## BaZnSi3 [I-4m2]
PBEsol results
lowest Γ-point phonon frequency excluding acoustic modes (imaginary reported as negative): 113.7 cm⁻¹
phonon-induced electrical resistivity parallel to the basal plane at room temperature: 21.07 micro-ohm cm
c-axis electron-phonon resistivity at room temperature: 251.9 micro-ohm cm
total EPC strength λ: 0.630
mean free path of electrons at room temperature: 6.005 nm

## BaSrTa2N2O4 [I4mm]
SevenNet-0 (machine-learned potential) results
ΔHf: -2.4 eV atom⁻¹

## Zr4Ti4Si3Ge [I4mm]
PET-OMAD-S (machine-learned potential) results
ΔHf: -0.8 eV atom⁻¹

## Y2LuGaO [P4/mmm], under 15 GPa
r2SCAN results
remark: without LO-TO splitting
ω_max(Γ): 554 cm⁻¹

## Cs2RbIrCl6 [Fm-3m]
HSE06 results
theoretical Eg^dir: 3.626 eV

## PtS [P4_2/m], (001) in-plane biaxial strain of +0.75%
r2SCAN results
cell volume per atom: 17 Å³ per atom
experiment: unstrained PtS (P42/mmc): volume 18.36 Å³/atom (diffraction)

## KGeP [R3m]
TASK results
conduction-band effective mass: 0.35 m₀

## LiCaZnF6 [P312]
HSE06 results
cell volume per atom: 12 Å³ per atom

## Hf5Co [P4/mmm]
r2SCAN results
cell volume per atom: 20 Å³ per atom

## VNb4 [R-3m], same cell size and shape as VMo4
HSE06 results
DOS near EF (about ±0.2 eV): 1.177 states/eV per atom

## 27R-SiC [R3m], -3% uniaxial strain along [1-100]
HSE06 results
theoretical Eg^dir: 4.125 eV
ΔE vs. the undeformed cell: 14.77 meV/atom
σ_uniaxial (tensile > 0): -15.38 GPa
experiment: unstrained SiC (cubic, F-43m): smallest direct gap 6.0 eV (300 K)

## BiAs3S2Te4 [R3m]
r²SCAN+D3(BJ) results
cell volume per atom: 26 Å³ per atom

## WCoPt [Imm2]
HSE06 results
cell volume per atom: 13 Å³ per atom

## RhPd2Sn [P4/mmm]
r2SCAN results
DOS near EF (about ±0.2 eV): 0.942 states/eV per atom
average Fermi velocity: 3.072 10⁵ m/s

## Hf2Pb2CGe3 [Pmm2]
r2SCAN results
cell volume per atom: 26 Å³ per atom

## CdZn2Te3 [P31m]
r2SCAN results
ΔHf: -0.5 eV atom⁻¹

## KTaF6 [R-3m]
SevenNet-l3i5 (machine-learned potential) results
second-order elastic constant C11: 27.51 GPa
second-order elastic constant C12: 23.32 GPa
second-order elastic constant C13: 10.05 GPa
second-order elastic constant C33: 16.56 GPa
second-order elastic constant C44: 5.73 GPa

## RbNaTeCl6 [P312]
r2SCAN results
theoretical Eg^dir: 3.442 eV

## Be2PbZnTe4 [P3m1]
r2SCAN results
remark: without LO-TO splitting
ω_max(Γ): 424 cm⁻¹

## InVO4 [F-43m], same cell size and shape as InTaO4
rSCAN results
theoretical Eg^dir: 3.408 eV

## CsCl-type CsAu [Pm-3m]
sX-LDA results
theoretical band gap Eg: 0.6 eV
experiment: optical gap 2.6 eV (optical absorption)

## Nb2AuC [P63/mmc]
HSE06 results
lowest Γ-point phonon frequency excluding acoustic modes (imaginary reported as negative): 56.85 cm⁻¹

## ordered Zn0.5Hg0.5S [Pmn2_1], (001) in-plane biaxial strain of -1.5%
PBEsol results
lowest Γ-point phonon frequency excluding acoustic modes (imaginary reported as negative): 15.70 cm⁻¹

## LaBiO2I2 [P4mm]
r²SCAN+D3(BJ) results
lowest Γ-point phonon frequency excluding acoustic modes (imaginary reported as negative): 18.31 cm⁻¹

## In2Al5N4As3 [Cm]
r²SCAN+SOC results
theoretical band gap Eg: 0.0 eV

## P4SeS [P-1]
vdW-DF3-opt1 results
remark: doubtful: it includes the strain energy of another functional's geometry
ΔHf: 0.0 eV atom⁻¹

## MgZnCd2Te4 [Cm]
r2SCAN results
direction-averaged optical dielectric constant: 6.854
directionally averaged long-wavelength refractive index: 2.618

## ZnGaAlS2O2 [C2], (001) in-plane biaxial strain of -2%
HSE06 results
maximum distance from Al to its first-shell neighbors: 1.767 Å
out-of-plane strain ε⊥ for the (001) orientation: 1.353 %

## ordered W0.5Mo0.5Si2 [P4/mmm]
PBEsol results
DOS near EF (about ±0.4 eV): 0.126 states/eV per atom
maximum phonon frequency at Γ (simulation cell): 444.3 cm⁻¹

## RbPN2 [I4/mcm]
AFQMC results
E_coh per atom: 3.460 eV atom⁻¹

## Ti3TaAl2N2 [P3m1]
r²SCAN+SOC results
ΔHf: -1.2 eV atom⁻¹

## Ta2FeCoCu4 [Cmmm]
PET-OMat-S (machine-learned potential) results
cell volume per atom: 13 Å³ per atom